Formula  Space group  Case  Method  Result  expt.
orthorhombic lithium iodate (LiIO₃)  Pmn2₁, #31  -  HSE06  calculated direct band gap 4.256 eV; median ħω of optical transitions 8.087 eV  -
P2S3  P21/c  on the lattice of As2S3  HISS  calculated direct band gap 3.525 eV  -
monoclinic CaN₂Cl₂  C2/m, #12  -  DD-r²SCANH  calculated direct band gap 10.22 eV  -
rhombohedral ordered In₀.₂Ga₀.₈P₀.₄As₀.₆  R3m, #160  at 2 GPa  r2SCAN  calculated direct band gap 1.189 eV  -
monoclinic Ag₂ZnGeSe₂Te₂  C2, #5  -  evGW0@r²SCAN  calculated direct band gap 0.332 eV  -
tetragonal LiCuSc₂Se₄  I4̄2m, #121  -  PBEsol  calculated direct band gap 1.566 eV  -
tetragonal Rb₂MgGeTe₄  I4̄2m, #121  (100) biaxial strain, ε = +1.6%  LDA  calculated direct band gap 0.851 eV  -
post-perovskite magnesium metagermanate  Cmcm, #63  -  HSE06  calculated direct band gap 4.754 eV  MgGeO3 (Pbca): optical gap 5.68 eV (polycrystal, 295 K, diffuse reflectance)
tetragonal LiCdPTe₄  I4̄, #82  -  HSE06  calculated direct band gap 1.931 eV  -
orthorhombic ordered Cd₀.₅Hg₀.₂₅Zn₀.₂₅S  Pmm2, #25  -  PBEsol+D3(BJ)+U  calculated direct band gap 0.787 eV  -
In2Al2NP3  Pmm2  -3% uniaxial strain along [010]  HSE06  calculated direct band gap 0.839 eV; energy relative to the unstrained structure 8.260 meV atom⁻¹; uniaxial normal stress (compression negative) -4.495 GPa  -
rhombohedral ordered In₀.₂Al₀.₈N  R3̄m, #166  (0001) biaxial strain, ε_∥ = +1.6%, ε_⊥ = 0  mTASK  calculated direct band gap 4.243 eV  In0.2Al0.8N (alloy, P63mc): band gap 4.44 eV (film, in the basal plane, 300 K, spectroscopic ellipsometry)
orthorhombic hafnia (HfO₂)  Pmn2₁, #31  -  RS-DDH  calculated direct band gap 6.252 eV  HfO2 (monoclinic, P21/c): smallest direct gap 5.61 eV (powder, 300 K, diffuse reflectance)
triclinic Mg₆SO₃Se₂  P1, #1  -  v2-sregTM  calculated direct band gap 2.052 eV  -
gamma-InSe  R3m  -  HSE06+D3(BJ)  calculated direct band gap 1.162 eV  smallest direct gap 1.35 eV (rhombohedral)
monoclinic BiSAt  P2₁/m, #11  under uniaxial strain of +4.5% in the [100] direction  HSE06+D3(BJ)  calculated direct band gap 1.980 eV  -
RbBeP  P-6m2  on the lattice of RbBeAs  DD-RSH-CAM  calculated direct band gap 2.049 eV  -
trigonal Ba₃HfZrTiO₉  P3m1, #156  (0001) biaxial strain, ε_∥ = +2%, ε_⊥ = 0  HSE06  calculated direct band gap 4.149 eV; energy relative to the unstrained structure 13.79 meV atom⁻¹; mean in-plane normal stress in the tension-positive convention 7.600 GPa  -
trigonal SrPbSO₆  P312, #149  -  HSE06  calculated direct band gap 3.290 eV  -
rhombohedral SrSb₂SnO₆  R3, #146  at 4 GPa  HSE06  calculated direct band gap 3.844 eV  -
tetragonal GaAl₂P₂Sb  I4̄m2, #119  (001) biaxial strain, ε = +3%  DD-r²SCANH  calculated direct band gap 1.638 eV  -
trigonal CdHgZnSe₃  P3m1, #156  -  M08-HX  calculated direct band gap 3.370 eV  -
trigonal Mg₂Cd₄S₃Se₃  P3m1, #156  at 1.5 GPa  HSE06  calculated direct band gap 2.132 eV  -
RbAsCl3F  P1  -3% biaxial strain in the (001) plane  r²SCAN0  calculated direct band gap 5.828 eV  -
zinc-blende aluminum nitride  -  +2.25% shear, axes [110] and [001]  HSE06  calculated direct band gap 5.465 eV  AlN (F-43m): smallest direct gap 5.93 eV (film, spectroscopic ellipsometry)
tetragonal SrMg₂H₆  P4/mmm, #123  at 16 GPa  HSE06  calculated direct band gap 3.624 eV  -
chalcopyrite cadmium germanium phosphide  -  (001) biaxial strain, ε = +0.5%  PBE0  calculated direct band gap 2.293 eV; energy relative to the unstrained structure 0.360 meV atom⁻¹; mean in-plane normal stress in the tension-positive convention 0.512 GPa  unstrained CdGeP2 (I-42d): band gap 1.8 eV (0 K)
rhombohedral ordered Ga₀.₅Al₀.₅N  R3m, #160  (101̄0) biaxial strain, ε = +1%  PBEsol  calculated direct band gap 2.342 eV  -
tetragonal GaAl₂N₃  I4/mmm, #139  (001) biaxial strain, ε = -1.6%  HSE06  calculated direct band gap 5.181 eV  GaAl2N3 (alloy, P63mc): band gap 4.87 eV (film, optical transmittance and reflectance)
monoclinic Cs₂LaBiS₄  P2/m, #10  -  TPSSh  calculated direct band gap 2.878 eV  -
tetragonal HfSnO₄  I4₁/amd, #141  -  LDA  calculated direct band gap 2.639 eV  -
trigonal CdHg₂Te₃  P3m1, #156  -  HSE06  calculated direct band gap 0.309 eV  -